| Formula | Space group | measured | Functional | Result |
|---|---|---|---|---|
| NaLi2Rh3O6 | C2/m | - | SevenNet-l3i5 (machine-learned potential) | Hill shear modulus 41.53 GPa; aggregate Young's modulus Y (VRH) 112.6 GPa; ω_max(Γ) of the simulation cell 521.5 cm⁻¹; mixing enthalpy with respect to R-3m NaRhO2 and R-3m LiRhO2 16.01 meV atom⁻¹; ν_H 0.356; aggregate compressional wave velocity V_P 5.626 km s⁻¹ |
| W2VSi6 | C2/m | - | MACE-MPA-0 (machine-learned potential) | Hill shear modulus 169.6 GPa; aggregate Young's modulus Y (VRH) 417.4 GPa; ν_H 0.231; aggregate compressional wave velocity V_P 7.714 km s⁻¹; shear sound speed (polycrystalline) 4.564 km s⁻¹; Debye temperature from elastic constants 635.1 K |
| ordered Cd0.25Zn0.75O | R3m | - | MACE-MPA-0 (machine-learned potential) | Hill shear modulus 32.21 GPa; aggregate Young's modulus Y (VRH) 88.24 GPa; C11 165.9 GPa; C12 83.52 GPa; C13 79.63 GPa; C33 200.9 GPa |
| AlGaInSb3 | P3m1 | - | PET-OMAD-S+D3(BJ) (machine-learned potential) | Hill shear modulus 23.72 GPa; aggregate Young's modulus Y (VRH) 61.71 GPa; C11 88.38 GPa; C12 35.47 GPa; C13 30.32 GPa; C33 96.24 GPa |
| zinc-blende gallium phosphide | - | shear modulus 55.3 GPa (isotropic average of measured elastic constants), Young's modulus 140 GPa, C11 143.6 GPa (single crystal, Brillouin scattering), C12 62.53 GPa (single crystal, 300 K), C44 70.47 GPa (zincblende, single crystal, 300 K, n-type, 1-8e16 cm-3), Poisson's ratio 0.244 (isotropic average of measured elastic constants) | GFN1-xTB (tight binding) | Hill shear modulus 37.07 GPa; aggregate Young's modulus Y (VRH) 94.37 GPa; C11 104.3 GPa; C12 51.75 GPa; C44 46.69 GPa; ν_H 0.273 |
| PdIr2PtGe2Si2 | Pm | - | MACE-MPA-0 (machine-learned potential) | Hill shear modulus 67.91 GPa; aggregate Young's modulus Y (VRH) 180.3 GPa; ω_max(Γ) of the simulation cell 356.7 cm⁻¹; mixing enthalpy with respect to Pm PtPd3Ge2Si2 and Pm PtIr3Ge2Si2 -7.268 meV atom⁻¹; ν_H 0.327; aggregate compressional wave velocity V_P 4.716 km s⁻¹ |
| AlGaLi2O4 | C2/m | - | PBE | Hill shear modulus 83.31 GPa; aggregate Young's modulus Y (VRH) 206.6 GPa |
| ordered Ga0.2Al0.8Sb | R3m | - | PET-MAD-S 1.6+D3(BJ) (machine-learned potential) | Hill shear modulus 26.68 GPa; aggregate Young's modulus Y (VRH) 68.39 GPa; C11 93.48 GPa; C12 34.56 GPa; C13 28.55 GPa; C33 99.96 GPa |